[HSE06 hybrid DFT] Sc2Ti2Se7 (space group C2/m): calculated energy gap = 0.93 eV
[DFT (PBE)] B2 MgAg (space group Pm-3m), +3% biaxial strain in (001), no Poisson relaxation: lowest ω_opt(Γ) (< 0 if imaginary) = 171.1 1/cm
[GW (G₀W₀@PBE)] PbBr2 (space group P6_3mc): calculated energy gap = 3.55 eV [lab value: PbBr2 (Pnma): band gap = 4.1 eV (8 K, two-photon excitation spectroscopy)]
[HSE06 hybrid DFT] MnGeO3 ilmenite, -1.2% [0001] uniaxial strain: calculated energy gap = 3.49 eV
[DFT (PBEsol)] K5AgTe3 (space group P-62m) (remark: doubtful): mh* (harmonic average over directions) = 3.357 m_e
[vdW-DF-cx] VSbCl (space group P3m1) (remark: not the ground state): net magnetic moment μ = 0.34 μB/atom
[HSE06@PBE] perovskite KTaO3, +3% [110] uniaxial strain: calculated energy gap = 3.81 eV [lab value: unstrained KTaO3 (Pm-3m): band gap = 3.5 eV (powder, diffuse reflectance)]
[DFT (PBE)] Y3LuO6 (space group R3), +3.6% biaxial strain in the (0001) plane (remark: doubtful): strain energy per atom = 33.28 meV per atom
[DFT (PBEsol)] ZnCdGaSc3O8 (space group R3m): bulk modulus = 159 GPa
[rev-vdW-DF2] rock-salt TiN (space group Fm-3m), +0.75% [111] uniaxial strain: N(E) within ~0.2 eV of EF = 0.423 states/eV per atom, mean Fermi velocity ⟨vF⟩ = 7.000 10⁵ m/s, strain energy per atom = 0.684 meV per atom, tension-positive uniaxial stress = 3.123 GPa
[r2SCAN meta-GGA] Ga3AlIn2N6 (space group P31m): static relative permittivity = 10.7
[DFT (PBE)] In3PSb2 (space group I-4m2) (remark: without LO-TO splitting): highest-frequency Γ mode without LO–TO splitting = 263 1/cm
[DFT-LDA] In4N2PSb (space group Cm), (001) plane strained biaxially by +1%: calculated energy gap = 0.00 eV
[r2SCAN meta-GGA] Cu2O (space group Pn-3m), (001) plane strained biaxially by +1.2%: effective mass of electrons = 0.92 m_e [lab value: unstrained Cu2O (cuprite, Pn-3m): electron mass = 0.98 m_e (cyclotron resonance)]
[DFT (PBEsol)] MgHgZn6S8 (space group P3m1): effective mass of electrons = 0.18 m_e
[DFT-LDA] Ru2PtAg (space group P3m1): cell volume per atom = 14.3 A^3/atom
[DFT (PBE)] Ge2SiN4 (space group P2_1/m), -2.4% biaxial strain in (010), no Poisson relaxation: calculated energy gap = 3.03 eV
[DFT (PBE)] B2Nb2SO7 (space group Cm), (010) plane strained biaxially by -2%: effective mass of electrons = 2.71 m_e
[DFT (PBE)] h-MgO (space group P6_3/mmc) (remark: without LO-TO splitting): highest-frequency Γ mode without LO–TO splitting = 529 1/cm [lab value: MgO (rocksalt, Fm-3m): highest zone-centre phonon = 396.5 cm⁻¹ (single crystal, 295 K, infrared reflectance)]
[DFT (PBE)] WC-type NbN: formation energy from the elements = -1.17 eV atom⁻¹ [lab value: NbN (phase not stated): formation enthalpy = -246.86 kJ/mol, or -1.2793 eV/atom (298 K)]
[DFT (PBE)] KFeCr2O8 (space group C2/m), +1% biaxial strain in the (001) plane: calculated energy gap = 0.52 eV
[PET-OMat-S (machine-learned potential)] IrCu3 (space group Cmmm): cell volume per atom = 12.9 A^3/atom
[WC] Pb2HfTiO6 (space group P4mm): effective mass of electrons = 0.83 m_e
[DFT (PBEsol)] Li2CuAs (space group Fm-3m): N(E) within ~0.2 eV of EF = 0.292 states/eV per atom, mean Fermi velocity ⟨vF⟩ = 6.015 10⁵ m/s
[r2SCAN+rVV10] Cd2SSe (space group P4/nmm) (remark: without LO-TO splitting): highest-frequency Γ mode without LO–TO splitting = 267 1/cm
[DFT-LDA] SrNbSbS6 (space group P312), +3% strain along the [0001] axis, no transverse cell relaxation: average nearest-neighbor distance = 2.494 Å, shortest S nearest-neighbour distance = 2.423 Å, maximum first-shell S–neighbour separation r_max = 2.501 Å
[PBE+D3] PbGeC2 (space group P-4m2), -1% uniaxial strain along [110]: strain energy per atom = 0.810 meV per atom, tension-positive uniaxial stress = -1.709 GPa
[MS2] TiO2 (space group Fd-3m), at 1.5 GPa (remark: doubtful): mh* (harmonic average over directions) = 1.377 m_e [lab value: TiO2 (anatase, I41/amd) at ambient pressure: hole mass = 0.8 m_e (298 K)]
[PET-OMat-S (machine-learned potential)] YSc2InN4 (space group I-4m2): cell volume per atom = 12.8 A^3/atom
[PBE+D3(BJ)] Hg2Ga2SSe3 (space group P3m1), on the lattice of In2Ga2SSe3: average nearest-neighbor distance = 2.557 Å, average distance from the Hg site to its 4 nearest neighbors = 2.677 Å
[r2SCAN meta-GGA] bcc Mo, P = 3 GPa: N(E) within ~0.2 eV of EF = 0.561 states/eV per atom, mean Fermi velocity ⟨vF⟩ = 8.474 10⁵ m/s, melting temperature Tm = 2920 K [lab value: Mo (cubic, Im-3m) at ambient pressure: melting point = 2620 °C, or 2893 K]
[PBE+U] Sr6Co2Rh3O15 (space group R32): net magnetic moment μ = 0.12 μB/atom